Within PBEsol+U+SOC, rhombohedral VGaF6 (space group R-3, no. 148) ((0001)-plane biaxial strain: +0.75%) is found to have a net magnetic moment μ of 0.25 Bohr magnetons per atom.

tetragonal ordered Ba0.5Sr0.5In0.25Ga0.75Al (space group I4mm, no. 107) was studied in r2SCAN+D3(BJ)+SOC, where its D(E) averaged from about 0.4 eV below to about 0.4 eV above EF equals 0.291 states/eV per atom.

orthorhombic ordered CsNa0.5Li0.5Te0.25Se0.75 (space group Fmm2, no. 42) was studied in r2SCAN+D3(BJ) (remark: doubtful: it includes the strain energy of another functional's geometry), where its mixing energy relative to Cs2NaLiTe2 and Cs2NaLiSe2 in the P-4m2 structure equals 9.856 meV/atom.

Within MACE-MPA-0 (machine-learned potential), rhombohedral ordered In0.5Al0.5P0.25Sb0.75 (space group R3m, no. 160) is found to have a bulk modulus K of 49 GPa.

Within PET-MAD-S 1.6 (machine-learned potential), monoclinic ordered Cs0.5KRb0.5AuP (space group Pm, no. 6) is found to have a volume of 30.8 Å3/atom.

In the lab, Cs2AgBiCl6 (Fm-3m) shows a highest zone-centre phonon of 282 cm⁻¹ (powder, Raman). elpasolite Cs2AgBiCl6 was studied in r2SCAN+D3(BJ)-ATM (remark: without LO-TO splitting), where its top zone-centre optical mode equals 282 cm-1.

Within SCAN, CaBa3 (space group Fm-3m) is found to have a volume of 58.5 Å3/atom.

Within LDA, MoGeO2 (space group C2/m) is found to have an average vF of 6.150 10⁵ m/s, a Voigt–Reuss–Hill shear modulus of 87.45 GPa, a VRH-averaged elastic modulus E of 224.1 GPa, a νH of 0.281, a longitudinal acoustic velocity (polycrystalline average) of 6.284 km/s and a polycrystalline shear wave velocity of 3.465 km/s.

orthorhombic ZrNi5 (space group Cmmm, no. 65) was studied in r2SCAN (remark: without LO-TO splitting), where its top zone-centre optical mode equals 262 cm-1.

tetragonal BaCo2Ge2 (space group I4/mmm, no. 139) was studied in PBEsol, where its D(E) averaged from about 0.2 eV below to about 0.2 eV above EF equals 0.394 states/eV per atom.

Within rVV10, MgCuZn2O4 (space group Pmm2) is found to have a heat of formation of -1.50 eV atom⁻¹.

cubic MgTi2O4 (space group Fd-3m, no. 227) ((110)-plane biaxial strain: +1%) was studied in PBEsol, where its D(E) averaged from about 0.4 eV below to about 0.4 eV above EF equals 0.583 states/eV per atom, its energy relative to the unstrained structure equals 1.736 meV/atom and its mean in-plane normal stress in the tension-positive convention equals 2.589 GPa.